Nb₄KO₅F (space group P4/mmm) was studied in r²SCAN, where its ρ_calc equals 5.83 g/cm³, its energy relative to competing phases equals -21 meV/atom, its cohesive energy E_c equals 6.33 eV atom⁻¹ and its total DOS at the Fermi energy equals 0.18 per eV per atom.

Within r2SCAN+U, HoVO3 (space group Pnma) is found to have an average volume per atom of 11.1 A^3/atom. As measured, it has a volume of 11.35 Å³/atom (diffraction).

InGeSe (space group R3̄m) was studied in r2SCAN+rVV10, where its net magnetic moment μ equals 0.00 μ_B/atom.

Within r²SCAN, Li2FeTi3O8 (space group R3m) is found to have an average volume per atom of 10.4 A^3/atom.

Within r2SCAN+rVV10, ordered CdTe₀.₈Se₀.₂ (space group I4̄) is found to have an E_f of -0.55 eV atom⁻¹.

Ti5Zn2Ga (space group I4/mmm) was studied in PBEsol+DMFT at 600 K with a fixed double counting, paramagnetic, where its DMFT bandgap E_g in the PM phase equals 0.0 eV, its DMFT quasiparticle mass enhancement m*/m_b equals 1.32, its DMFT Sommerfeld coefficient per mole of formula units equals 26.2 mJ/(mol K²), its max. local √⟨m_z²⟩ (DMFT) equals 1.72 μ_B and its largest long-lived local moment along one axis in paramagnetic DMFT equals 0.32 μ_B.

ZnCu₂SiTeSe₃ (space group Cm) was studied in HSE, where its computed band-gap energy equals 1.35 eV.

Within r2SCAN+U, the iron tantalum oxide FeTaO₄ (space group I4₁md) is found to have a maximum local magnetic moment of 4.00 μ_B, a μ_0M_s of 0.00 T and an energy of the lowest non-ferromagnetic order relative to the ferromagnetic state of -86 meV per magnetic atom. Experimentally, FeTaO4 (P42/mnm) has an ordered moment of 2.96 μB (for Fe, 77 K).

A (116) slab of iron cobalt silicide Fe₃Co₄Si (space group I4/mmm) was studied in r²SCAN, where its surface energy equals 2.68 J/m^2.

Within diffusion Monte Carlo on cohesion (with LDA's fixed nodes), RbOH (space group Cmc21) is found to have a cohesive energy E_coh from diffusion quantum Monte Carlo of 3.40 eV atom⁻¹.

The (31-3) surface of In3AlN4 (space group Cm) was studied in r²SCAN, where its surface energy equals 1.57 J/m^2.

Within r²SCAN, the (010) surface of Sc3Ni2Zn3 (space group Cmcm) (no spin) is found to have a surface energy of 1.17 J/m^2.

the cobalt phosphide Co₂P (space group P6̄) was studied in r2SCAN+DMFT at 600 K with a fixed double counting, paramagnetic, where its DMFT bandgap E_g in the PM phase equals 0.0 eV, its max. local √⟨m_z²⟩ (DMFT) equals 1.41 μ_B and its largest long-lived local moment along one axis in paramagnetic DMFT equals 0.37 μ_B.

Within r²SCAN, the barium ruthenium rhodium silicide BaRu₆Rh₆Si₆ (space group R3̄m) (non-spin-polarized) is found to have a bulk modulus K of 174 GPa.

Within r²SCAN, TaMo₂ intermetallic (space group I4/mmm) is found to have a ρ_calc of 12.64 g/cm³, an energy relative to competing phases of -7 meV/atom, a cohesive energy E_c of 6.59 eV atom⁻¹ and a total DOS at the Fermi energy of 0.37 per eV per atom.

the magnesium aluminum chromium sulfide Mg₂AlCr₃S₈ (space group R3̄m) was studied in r²SCAN, where its average volume per atom equals 18.8 A^3/atom.